{"formula": "Tl2PbCaSe2I2", "sg": "R3m, #160", "xc": "HSE", "computed lowest direct bandgap [eV]": 1.945}
{"formula": "Bi2Se2Te", "sg": "R3m, #160", "case": "+3% biaxial strain in the (0001) plane", "xc": "evGW0@r2SCAN", "computed lowest direct bandgap [eV]": 0.520, "experiment": "unstrained Bi2Se2Te (alloy, R-3m): band gap = 0.25 eV (ARPES at 10-80 K)"}
{"formula": "BiPOS2", "sg": "P4/nmm, #129", "case": "at 3 GPa", "xc": "vdW-DF2", "computed lowest direct bandgap [eV]": 0.383}
{"formula": "C12H16CdN2S8", "sg": "C2/m, #12", "case": "-0.8% biaxial strain in the (010) plane", "xc": "LDA", "computed lowest direct bandgap [eV]": 1.266}
{"formula": "BiBa2Cl", "sg": "R-3m, #166", "xc": "r2SCAN+rVV10", "computed lowest direct bandgap [eV]": 1.097}
{"formula": "C14H10N4O4", "sg": "P-1, #2", "case": "-2.4% uniaxial strain along [100]", "xc": "TASK", "computed lowest direct bandgap [eV]": 3.084}
{"formula": "NbAg3SeTe3", "sg": "R3m, #160", "xc": "MGGAC", "computed lowest direct bandgap [eV]": 1.749}
{"formula": "Ni4ZrHf2As4", "sg": "I-42m, #121", "xc": "HISS", "computed lowest direct bandgap [eV]": 1.205, "hole effective mass (harmonic mean over directions) [mₑ]": 0.289}
{"formula": "AgCuSc2O4", "sg": "C2/m, #12", "xc": "GGA-PBEsol", "computed lowest direct bandgap [eV]": 2.408}
{"formula": "Rb3SiH7", "sg": "P4/mbm, #127", "xc": "HSE06@PBE", "computed lowest direct bandgap [eV]": 4.120}
{"formula": "SnSi4O9", "sg": "C2, #5", "case": "at 6 GPa", "xc": "HSE", "computed lowest direct bandgap [eV]": 4.456, "hole effective mass (harmonic mean over directions) [mₑ]": 2.411}
{"formula": "Cd2Ag3SbO6", "sg": "C2/m, #12", "case": "on the lattice of Ag3Cd2BiO6", "xc": "HSE", "computed lowest direct bandgap [eV]": 1.464}
{"formula": "SnIn2PbO6", "sg": "R-3, #148", "xc": "HSE", "computed lowest direct bandgap [eV]": 3.054}
{"formula": "rhombohedral perovskite GaLaO3", "case": "at 1.5 GPa", "xc": "SCAN0", "computed lowest direct bandgap [eV]": 6.912, "experiment": "GaLaO3 (Pnma) at ambient pressure: band gap = 4.4 eV"}
{"formula": "Ba4Ta2O9", "sg": "P63/m", "case": "+2.4% uniaxial strain along [1-100]", "xc": "GGA-PBEsol", "computed lowest direct bandgap [eV]": 4.108}
{"formula": "Sc2Si4O11", "sg": "P-1, #2", "case": "at 1.5 GPa", "xc": "evGW0@r2SCAN", "computed lowest direct bandgap [eV]": 7.570}